| Formula | Space group | System | Theory | Remark | Result | experiment |
|---|---|---|---|---|---|---|
| orthorhombic Ir2 O8 Ru1 Ti1 | Cmm2, no. 35 | under uniaxial strain of +1.6% in the [010] direction | GGA-PBE | - | average volume per atom 11.0 Å³ per atom | - |
| tetragonal C2 Pb1 Si1 | P-4m2, no. 115 | - | optB88-vdW | - | average volume per atom 14.1 Å³ per atom | - |
| monoclinic Ba2 Bi2 O5 | P2_1/c, no. 14 | biaxially strained by -2.4% in the (001) plane | GGA-PBE | - | elastic strain energy 7.737 meV atom⁻¹; mean in-plane stress (negative in compression) -2.477 GPa | - |
| cubic Hf1 O6 Sn1 Sr2 | Fm-3m, no. 225 | - | GGA-PBE | - | calculated energy band gap 4.15 eV | - |
| hexagonal Mo2 Nb1 Se8 W1 | P-6m2, no. 187 | under uniaxial strain of +1.5% in the [1-100] direction | rev-vdW-DF2 | - | average volume per atom 21.0 Å³ per atom | - |
| orthorhombic ordered Hf0.25Zr0.75N | Cmmm, no. 65 | biaxially strained by -1.6% in the (010) plane | GGA-PBE | - | density of electronic states g(E) within roughly 0.2 eV on either side of the Fermi level 0.331 states/eV per atom; elastic strain energy 12.76 meV atom⁻¹; mean in-plane stress (negative in compression) -10.91 GPa | - |
| orthorhombic Mo3 Re1 S8 | Pmm2, no. 25 | - | PBE+D3(BJ) | - | cell length a 3.134 Å; lattice parameter b 12.05 Å; cell length c 5.451 Å; calculated density 5.894 g cm⁻³; avg. NN distance r_NN 2.392 Å | - |
| cubic Fe1 Pt1 | Pm-3m, no. 221 | in the unit cell of CoFe | GGA-PBE | - | net magnetization 1.45 Bohr magnetons per atom | unstrained Fe1 Pt1 (P4/mmm): saturation moment per atom = 1.7 μB (magnetization) |
| PbHgSSe | P4/mmm | - | PET-OMat-S (machine-learned potential) | without LO-TO splitting | highest optical phonon frequency at Γ 138 cm⁻¹ | - |
| ZnIn2S4 | Aem2 | - | r²SCAN | - | formation energy -0.81 eV per atom | - |
| cubic Al1 La1 Nb1 O6 Pb1 | F-43m, no. 216 | at 10 gigapascals | r²SCAN | - | density of electronic states g(E) within roughly 0.2 eV on either side of the Fermi level 0.502 states/eV per atom | - |
| orthorhombic Ag1 Br2 F3 Na4 | Immm, no. 71 | - | GGA-PBEsol | doubtful | hole eff. mass (directional harmonic avg.) 0.832 m_0 | - |
| YAl3N4 | Pm-3m | - | DFT-LDA | - | average volume per atom 10.1 Å³ per atom | - |
| ZrPtGe | F-43m | - | GGA-PBE | - | lowest zone-centre optic mode frequency (negative when imaginary) 169.9 cm⁻¹; orientationally averaged electronic relative permittivity ε_r,∞ 17.80; direction-averaged n(0) 4.219; Δn (n_e − n_o) 0.000 | - |
| rock salt HfN | - | at 5 gigapascals | MACE-MPA-0 (machine-learned potential) | - | average volume per atom 11.5 Å³ per atom | HfN (Fm-3m) at ambient pressure: volume = 11.53 Å³/atom (diffraction) |
| rhombohedral Ag1 Al1 Li4 Pd2 | R-3m, no. 166 | - | rev-vdW-DF2 | - | density of electronic states g(E) within roughly 0.2 eV on either side of the Fermi level 0.317 states/eV per atom | - |
| hexagonal Nb1 S2 Se2 W1 | P-6m2, no. 187 | biaxially strained by +1% in the (0001) plane | PBE+D3(BJ) | - | lattice strain Δd/d_0 of the (0001) planes -0.312 % | - |
| monoclinic Ge1 In2 Na2 S6 | Cc, no. 9 | under uniaxial strain of +0.8% in the [001] direction | HSE06@PBE | - | calculated smallest direct gap 3.362 eV | unstrained Ge1 In2 Na2 S6 (Cc): band gap = 3.17 eV (powder, 298 K, UV-vis diffuse reflectance) |
| monoclinic Cl2 In1 N2 V1 | Cm, no. 8 | biaxially strained by -2% in the (100) plane | PBE+D3(BJ) | - | longest N–X distance (X = first-shell neighbor) 2.123 Å; lattice strain Δd/d_0 of the (100) planes 1.478 % | - |
| 2H-InAs | - | biaxially strained by +2% in the (0001) plane | GGA-PBE | - | lowest zone-centre optic mode frequency (negative when imaginary) 42.13 cm⁻¹ | - |
| rhombohedral Pb1 Sb2 Sn1 | R3m, no. 160 | - | DFT-LDA | doubtful: it includes the strain energy of another functional's geometry | formation energy 0.19 eV per atom | - |
| TiZr2Ta5Si4 | Cmm2 | -3% uniaxial strain along [010] | GGA-PBEsol | - | density of electronic states g(E) within roughly 0.4 eV on either side of the Fermi level 0.581 states/eV per atom; longitudinal stress in uniaxial tension (+) or compression (−) -9.690 GPa | - |
| Ge3Si3N8 | Pm | - | GGA-PBE | - | cell length a 7.875 Å; lattice parameter b 3.014 Å; cell length c 7.881 Å; calculated density 4.229 g cm⁻³; avg. NN distance r_NN 1.772 Å; β (conventional cell) 119.6 deg | - |
| tetragonal Co2 Ni1 Si6 | I4/mmm, no. 139 | under uniaxial strain of +1% in the [100] direction | r²SCAN | - | average volume per atom 12.7 Å³ per atom | - |